Computed values

compound, symmetry, system, functional, remark, volume per atom [Å³/atom], lab value
B2 MgAg, Pm-3m, -, r2SCAN-L, -, 18.2, volume = 18.00 Å³/atom (diffraction)
Y2S3, P-3m1, -, DFT (r2SCAN), -, 23.5, "Y2S3 (P21/m): volume = 23.57 Å³/atom (293 K, diffraction)"
PbHg2ZnTe2S2, Pmm2, -, rVV10, -, 32.2, -
MgCd2Te3, P-3m1, -, PET-OMAD-S (machine-learned potential), -, 26.6, -
TaRhPtCu, F-43m, -, AM05, -, 14.4, -
Cu2ZnGeTe3S, Cm, [010] axis strained uniaxially by +2.4%, DFT (r2SCAN), -, 25.1, -
MgVGe, P4/nmm, at 6 gigapascals, DFT (r2SCAN), -, 15.7, -
Zr2CoRh, P4/mmm, -, GAM, -, 17.4, -
AgAlCOCl4, P-1, -, DFT-LDA, -, 22.1, -
Au3Ag2, C2/m, +1.2% biaxial strain in the (001) plane, r2SCAN+rVV10, -, 17.2, -
YRhTe, F-43m, (111) in-plane biaxial strain of -0.8%, TM, -, 22.3, -
ZrNi2Si2, I4/mmm, -, GAM, -, 13.1, volume = 13.61 Å³/atom (diffraction)
Ti3Si4C7, R3m, (10-10) in-plane biaxial strain of +1%, r2SCAN+D3(BJ), -, 11.5, -
InGa3N4, Amm2, -, DFT (r2SCAN), -, 12.4, -
CsCl-type RuSi, Pm-3m, -, rev-vdW-DF2, -, 12.7, -
B5N3AsP, Amm2, -, GFN1-xTB (tight binding), -, 10.4, -
TiGaTa2C4, P2/m, -, rev-vdW-DF2, -, 10.8, -
Zr3Rh6Fe2Co, C2/m, -, PET-OMat-S (machine-learned potential), not the ground state, 15.1, -
Ge3P4, P-43m, -, DFT (PBEsol), -, 19.7, -
Heusler TiCu2In, -, -, hybrid DFT (HSE06), -, 15.1, volume = 15.05 Å³/atom (diffraction)
CdHgTe2, Pmc21, -, DFT-LDA, -, 33.4, -
AuCuIn2Se4, I-4, -, DFT (PBEsol), -, 25.5, -
PdAuZn, Cm, -1.5% biaxial strain in the (001) plane, DFT (PBEsol), -, 14.8, -
HfTi2SiO8, Cmm2, at 1.5 GPa, r2SCAN+D3(BJ)-ATM, -, 10.1, -
rock-salt BaSe, -, -, DFT (PBEsol), -, 35.1, volume = 35.94 Å³/atom (diffraction)
SrSnO3, R-3, -, PET-OMAD-S (machine-learned potential), -, 14.6, SrSnO3 (Pnma): volume = 13.13 Å³/atom (diffraction)
In3Al2P2As3, R3m, +0.5% biaxial strain in the (0001) plane, hybrid DFT (HSE06), -, 25.3, -
B20 RuGe, -, [110] axis strained uniaxially by +0.5%, SevenNet-0 (machine-learned potential), -, 14.7, -
BaCoIrCu, Cm, -, hybrid DFT (HSE06), doubtful, 22.4, -
Ba2ZnH6, P-3m1, -, DFT (r2SCAN), -, 13.4, -
Al2Te5, Cmc2_1, -, PET-OMAD-S+D3(BJ) (machine-learned potential), -, 28.8, -
Ca3Se2Te, P-3m1, -, DFT (r2SCAN), -, 28.3, -